Simulation summary

With N12, we obtain for a C dopant on a N site (CN) in orthorhombic Zr3SnN in Cmcm (1/6 substitution) a substitution energy of 1.4 eV.
With SG4, we obtain for trigonal Li2SrSe2 in P-3m1 a volume of 23 Å³/atom.
With PBEsol, we obtain for a Bi dopant on a Sn site (BiSn) in hexagonal Sc5Sn3 in P6_3/mcm (1/12 substitution) a substitution energy of 0.1 eV.
With PBEsol, we obtain for a Fe dopant on a W site (FeW) in rhombohedral Zr2W2C3 in R-3m (1/8 substitution) a density of states within about 0.4 eV of the Fermi level of 0.346 states/eV per atom, a spin polarisation near the Fermi level of -3.07 %, a net spin moment of the cell of 1.711 μB and a largest spin moment on one atom of 1.453 μB.
Calculations on a sheet of Nb2Se3 in P3m1 (2 layers) with rMS-RPBEl (remark: doubtful) yield a work function of 5.0 eV.
With r2SCAN, we obtain for cubic HfCu4Zn in F-43m a lattice constant a of 6.846 Å.
With r2SCAN+D3(BJ)-ATM, we obtain for a sheet of BiNO4 in Aem2 (1 layer) a computed band gap of 3.5 eV.
With BEEF-vdW, we obtain for a neutral Mg vacancy (VMg) (next to 2 Hf and 10 Mg) in hexagonal CaMg14Hf in P-6m2 (32-atom simulation cell) a density of states within about 0.4 eV of the Fermi level of 0.586 states/eV per atom.
Calculations on BaMnRhP2 in I-4m2 with PBEsol yield an elastic constant C33 of 109.5 GPa, an elastic constant C44 of 46.20 GPa, a Poisson's ratio (Hill average) of 0.256, a longitudinal speed of sound in a polycrystal of 5.115 km/s, a transverse speed of sound in a polycrystal of 2.929 km/s and an elastic Debye temperature of 366.1 K.
Calculations on orthorhombic La7Bi3N2 in Cmmm with r2SCAN yield a volume of 28 Å³/atom.
Calculations on a 2D slab of rhombohedral ZnPS3 in R-3 (2-layer) with rVV10 yield an ionization energy of 6.2 eV.
With PBEsol, we obtain for neutral antisite Au on the Cu sublattice (AuCu) in triclinic AuCuSn3 in P-1 (30-atom simulation cell) a density of states within about 0.4 eV of the Fermi level of 0.425 states/eV per atom.
Calculations on hexagonal VPdS2(11-20) in P-6m2 (thickness t = 6.1 Å) with HSEsol (remark: doubtful: it includes the strain energy of another functional's geometry) yield a surface energy of 1.2 J/m2.
With r2SCAN, we obtain for orthorhombic CeIrSb(010) in Pnma (thickness t = 9.1 Å) a mean distance to the nearest neighbour of 2.708 Å, a distance between the film's outermost nuclei of 7.562 Å and a shortest distance between two atoms of 2.634 Å.
Calculations on a neutral Mn-on-Au antisite (site 2 of 3) in MnAu7 in I4/mmm (32-atom cell, Au-rich) with HSE06 (remark: doubtful: it includes the strain energy of another functional's geometry) yield a defect formation energy of 0.1 eV.
Calculations on trigonal InAl5P4Sb2 in P3m1 with MS1 yield a density of states within about 0.4 eV of the Fermi level of 0.086 states/eV per atom.
Calculations on the (001) surface of FeCo4Ni7 in P-1 (18.0 Å film) with r2SCAN+rVV10 yield a net moment of 1.3 μB/atom.
Calculations on a Se dopant on a N site (SeN) in hexagonal CrMo2CN2 in P-6m2 (1/8 substitution) with r2SCAN+rVV10 yield a density of states within about 0.4 eV of the Fermi level of 0.323 states/eV per atom, a spin polarisation near the Fermi level of 42.13 %, a net spin moment of the cell of 9.5 μB and a largest spin moment on one atom of 2.896 μB.
Calculations on a neutral Sn vacancy (VSn) in tetragonal Ti2CuSn in P4/mmm (32-atom simulation cell, with respect to the elemental phases) with PBEsol yield a defect formation energy of 3.4 eV.
With r2SCAN+rVV10, we obtain for orthorhombic Mo2RhNi(110) in Pmmm (thickness t = 11.0 Å) a density of states within about 0.2 eV of the Fermi level of 0.980 states/eV per atom.
With r2SCAN, we obtain for a neutral Ag vacancy (VAg) in tetragonal CaPd2Ag4 in I4/mmm (28-atom simulation cell) a density of states within about 0.4 eV of the Fermi level of 0.317 states/eV per atom.
With r2SCAN, we obtain for monoclinic Ba2Mg2BiAsH2 in P2_1/m a mean distance from As to its 4 nearest neighbours of 2.707 Å.
With HSE06, we obtain for NbMo3W2CN5 in Pm an energy of formation of -0.4 eV/atom.
Experiment gives bulk CuGeO3 (Pmma) an optical gap of 3.5 eV (roughly, at an unstated temperature, from the absorption edge). Calculations on a 2D slab of orthorhombic copper germanate in Pmma (1 monolayer) with rVV10 (remark: not the ground state) yield a computed band gap of 0.3 eV.
Calculations on Ag substituting for Au (14-fold site) in Au8Cu4Bi in C2/m (1 in 16) with r2SCAN yield a density of states within about 0.4 eV of the Fermi level of 0.337 states/eV per atom.
Calculations on Ta4WCr in P4/mmm with SevenNet-l3i5 (machine-learned potential) yield a lowest optical phonon at the zone centre (negative if imaginary) of 53.29 cm⁻¹.
With PET-MAD-S 1.6 (machine-learned potential), we obtain for Sn substituting for Ge in HfRh6Ge3P in P-6m2 (1 in 9) a substitution energy of 0.7 eV.
With r2SCAN, we obtain for cubic RuCo2Al(110) in Fm-3m (thickness t = 8.2 Å) (remark: doubtful) a surface energy of 2.4 J/m2.
With r2SCAN, we obtain for the (001) surface of K4InBr5 in I4/m (6.5 Å film) a surface energy of 0.1 J/m2.
Measurements on Sr5Nb4O15 (P-3c1) find an optical gap of 4.04 eV (at an unstated temperature, from the onset of diffuse reflectance, on a powder). With HSE06, we obtain for trigonal Sr5Nb4O15 in P-3m1 a computed band gap of 4.2 eV.
With PBEsol+DMFT, we obtain for a Zr dopant on an Au site (ZrAu) in A15 Nb3Au (25% Zr-doped) a largest lasting moment of a d shell in the paramagnet of 0.144 μB and a largest instantaneous moment of a d shell of 1.755 μB.
Calculations on a Se dopant on a S site (SeS) in orthorhombic KNaS in Pnma (1/8 substitution) with SOGGA yield a computed widest gap near the Fermi level of 2.466 eV and a computed gap between filled and empty levels of 2.466 eV.